Ag₃PS₄ (space group I4̄2m, No. 121) was studied in HSE06, where its calculated band-gap energy equals 2.15 eV. Experimentally, Ag3PS4 (Pmn21) has an optical gap of 2.43 eV (at room temperature, by diffuse reflectance).
MgHg₄STe₄ (space group I4̄m2, No. 119) (under 3 GPa) was studied in r2SCAN, where its calculated band-gap energy equals 0.26 eV.
Within HSE06+D3(BJ), Bi₃SbSe₃Te₃ (space group R3m, No. 160) is found to have a calculated band-gap energy of 0.69 eV.
Within HSE06, In₃Al₂PSb₄ (space group R3m, No. 160) (biaxial ε_∥ = +3%, (0001) plane) is found to have a calculated band-gap energy of 0.23 eV.
Within HISS, Sc₂PBi (space group P6₃/mmc, No. 194) (biaxial ε_∥ = +0.5%, (112̄0) plane) is found to have a calculated band-gap energy of 0.00 eV.
chalcopyrite CuGaS2 (space group I-42d) was studied in HSE06 (remark: doubtful: two programs disagree under PBEsol), where its calculated band-gap energy equals 2.15 eV. Experiment gives it a band gap of 2.4 eV (chalcopyrite, direct).
Within HSE06, MgLaAgSi₂ (space group I4̄m2, No. 119) is found to have a calculated band-gap energy of 0.00 eV.
Within PBEsol, Ca4AuCu (space group I422) (-1% biaxial strain in the (001) plane) is found to have a calculated band-gap energy of 0.00 eV.
Within LDA, Ti₂WNi (space group Immm, No. 71) is found to have a calculated band-gap energy of 0.00 eV.
B2NP (space group P-4m2) (+2.4% biaxial strain in the (001) plane) was studied in GW (G₀W₀@PBE), where its calculated band-gap energy equals 1.31 eV.
TiPtCoAl (space group F-43m) was studied in PBEsol+SOC (remark: not the ground state), where its calculated band-gap energy equals 0.00 eV.
Within LDA, Ta3Co3Rh2 (space group Amm2) is found to have a calculated band-gap energy of 0.00 eV.
Within BEEF-vdW, NiAs-type MgTe (space group P6₃/mmc, No. 194) (+1.5% [11̄00]/[112̄0] shear strain) is found to have a calculated band-gap energy of 0.90 eV. In experiments on unstrained MgTe (F-43m), the band gap is 3.6 eV.
Within DD-r2SCANH, Cu₂CdSiSTe₂Se (space group Cm, No. 8) (+3.6% [100]/[010] shear strain) is found to have a calculated band-gap energy of 1.30 eV.
Within PBEsol, Mo2Si3C5 (space group R3m) (-0.5% uniaxial strain along [0001]) is found to have a calculated band-gap energy of 0.00 eV.
Within TASK, CdHgZn₂TeSe₃ (space group Cm, No. 8) is found to have a calculated band-gap energy of 1.35 eV.
Within HISS+SOC, NbCdI₄ (space group C2/m, No. 12) is found to have a calculated band-gap energy of 0.00 eV.
Ca₂RuH₆ (space group Fm3̄m, No. 225) was studied in WC, where its calculated band-gap energy equals 2.38 eV.
Be₂CuInS₄ (space group I4̄2m, No. 121) was studied in r2SCAN, where its calculated band-gap energy equals 2.06 eV.
Within SG4, HfTaNb₇ (space group Cm, No. 8) is found to have a calculated band-gap energy of 0.00 eV.
Within QSGW, GaAlInB₂N₅ (space group Cm, No. 8) is found to have a calculated band-gap energy of 3.85 eV.
Within r2SCAN, SrO2 (space group Immm) (-1% uniaxial strain along [100]) is found to have a calculated band-gap energy of 2.57 eV.
Within OFR2, AuInSb₂ (space group Pmm2, No. 25) is found to have a calculated band-gap energy of 0.00 eV.
RbTlSb₂S₄ (space group C2, No. 5) was studied in HSE06 (remark: doubtful: it relaxed to a cell whose proportions differ from the given one's by over 8%), where its calculated band-gap energy equals 2.10 eV.
Within revM11, Al₂CO (space group P4̄m2, No. 115) (biaxial ε_∥ = +4.5%, (001) plane) is found to have a calculated band-gap energy of 7.90 eV.
AgGa₃P₂Se₂ (space group P4̄m2, No. 115) was studied in HSE06, where its calculated band-gap energy equals 1.64 eV.
Ga6Se5S (space group P3m1) (+0.8% uniaxial strain along [1-100]) was studied in rVV10, where its calculated band-gap energy equals 0.31 eV.
AgInCl₄ (space group I4̄, No. 82) (under 6 GPa) was studied in HSE06 (remark: doubtful: it relaxed to a cell whose proportions differ from the given one's by over 8%), where its calculated band-gap energy equals 3.68 eV.
Within HSE06, FeGa₂ (space group Fm3̄m, No. 225) (remark: not the ground state; doubtful) is found to have a calculated band-gap energy of 0.00 eV.
Within HSE06, LuSH (space group P6₃/mmc, No. 194) is found to have a calculated band-gap energy of 2.81 eV.
LiYTe₂ (space group R3̄m, No. 166) was studied in DSH, where its calculated band-gap energy equals 1.59 eV.
In3P2As (space group C222) was studied in PBEsol, where its calculated band-gap energy equals 0.23 eV.